Computed values

rock-salt TlBr, +1.2% uniaxial strain along [001] by DFT (PBE) (remark: without LO-TO splitting) => highest phonon wavenumber at q = 0 (without LO–TO splitting) 47 cm⁻¹ [expt.: unstrained TlBr (Pm-3m): zone-centre TO phonon 43 cm⁻¹ (infrared reflectivity oscillator fit)]
HfSe2, sheet, +2.4% uniaxial strain in its plane, at right angles to a shortest lattice vector by DFT (PBE) (remark: without LO-TO splitting) => highest phonon wavenumber at q = 0 (without LO–TO splitting) 218 cm⁻¹
W2SeTe3, two-dimensional structure, +3% uniaxial strain in its plane, at right angles to a shortest lattice vector by DFT (PBE) (remark: without LO-TO splitting) => highest phonon wavenumber at q = 0 (without LO–TO splitting) 257 cm⁻¹
wurtzite BP (space group P63mc), at 5 GPa by DFT (PBEsol) (remark: without LO-TO splitting) => highest phonon wavenumber at q = 0 (without LO–TO splitting) 831 cm⁻¹ [expt.: BP (zinc blende, F-43m) at ambient pressure: highest zone-centre phonon 794 cm⁻¹ (300 K, Raman scattering)]
Al5B2P7 (space group #44) by PET-OMat-S+D3(BJ) (machine-learned potential) (remark: without LO-TO splitting) => highest phonon wavenumber at q = 0 (without LO–TO splitting) 688 cm⁻¹
IrNi3GeSi3 (space group Pm) by PET-OMat-S (machine-learned potential) (remark: without LO-TO splitting) => highest phonon wavenumber at q = 0 (without LO–TO splitting) 409 cm⁻¹
Cd2SeTe (space group R3m), +1% biaxial strain in the (0001) plane by r²SCAN+rVV10 (remark: without LO-TO splitting) => highest phonon wavenumber at q = 0 (without LO–TO splitting) 176 cm⁻¹
Li2Pb5 (space group #127) by PET-OMAD-S (machine-learned potential) (remark: without LO-TO splitting) => highest phonon wavenumber at q = 0 (without LO–TO splitting) 245 cm⁻¹
Al2NP (space group #156), +1% biaxial strain in the (0001) plane, other dimensions held by DFT (PBEsol) (remark: without LO-TO splitting) => highest phonon wavenumber at q = 0 (without LO–TO splitting) 635 cm⁻¹
Hf2PtNiGe2 (space group #115), -1% biaxial strain in the (001) plane by DFT (PBE) (remark: without LO-TO splitting) => highest phonon wavenumber at q = 0 (without LO–TO splitting) 237 cm⁻¹
HfSiC2 (space group #186) by DFT (LDA) (remark: without LO-TO splitting) => highest phonon wavenumber at q = 0 (without LO–TO splitting) 827 cm⁻¹
WMoS3Te (space group #156), +3% biaxial strain in the (0001) plane, other dimensions held by PBE+D3(BJ) (remark: without LO-TO splitting) => highest phonon wavenumber at q = 0 (without LO–TO splitting) 433 cm⁻¹
PbWSe4 (space group #88) by r²SCAN+rVV10 (remark: without LO-TO splitting) => highest phonon wavenumber at q = 0 (without LO–TO splitting) 303 cm⁻¹
TaNbS4 (space group #187) by rVV10 (remark: without LO-TO splitting) => highest phonon wavenumber at q = 0 (without LO–TO splitting) 380 cm⁻¹
Co3Ni (space group P2/m) by MACE-MPA-0 (machine-learned potential) (remark: without LO-TO splitting) => highest phonon wavenumber at q = 0 (without LO–TO splitting) 264 cm⁻¹
hexagonal CsMgCl3 by DFT (PBE) (remark: without LO-TO splitting) => highest phonon wavenumber at q = 0 (without LO–TO splitting) 362 cm⁻¹
K3BaSe2Cl (space group #123) by PET-OMat-S (machine-learned potential) (remark: without LO-TO splitting) => highest phonon wavenumber at q = 0 (without LO–TO splitting) 145 cm⁻¹
WMoV2O8 (space group #65) by PET-OMat-S (machine-learned potential) (remark: doubtful: it relaxed to a cell whose proportions differ from the given one's by over 8%; without LO-TO splitting) => highest phonon wavenumber at q = 0 (without LO–TO splitting) 810 cm⁻¹
In8Te2Se5S (space group P3m1) by PET-MAD-S 1.6+D3(BJ) (machine-learned potential) (remark: without LO-TO splitting) => highest phonon wavenumber at q = 0 (without LO–TO splitting) 256 cm⁻¹
KMgSb (space group #129) by DFT (PBE) (remark: without LO-TO splitting) => highest phonon wavenumber at q = 0 (without LO–TO splitting) 260 cm⁻¹
rock-salt PbSe, +0.8% uniaxial strain along [110] by DFT (PBEsol) (remark: without LO-TO splitting) => highest phonon wavenumber at q = 0 (without LO–TO splitting) 50 cm⁻¹ [expt.: unstrained PbSe (Fm-3m): zone-centre TO phonon 43.6 cm⁻¹ (far-infrared reflection)]
Ga6AlN7 (space group #12) by DFT (PBE) (remark: without LO-TO splitting) => highest phonon wavenumber at q = 0 (without LO–TO splitting) 615 cm⁻¹
C (space group #166), -1% biaxial strain in the (0001) plane by DFT (LDA) (remark: without LO-TO splitting) => highest phonon wavenumber at q = 0 (without LO–TO splitting) 1669 cm⁻¹ [expt.: unstrained C (diamond, Fd-3m): highest zone-centre phonon 1332 cm⁻¹ (single crystal, Raman)]
WC-type NbN (space group P-6m2), -1% biaxial strain in the (0001) plane by DFT (PBEsol) (remark: without LO-TO splitting) => highest phonon wavenumber at q = 0 (without LO–TO splitting) 559 cm⁻¹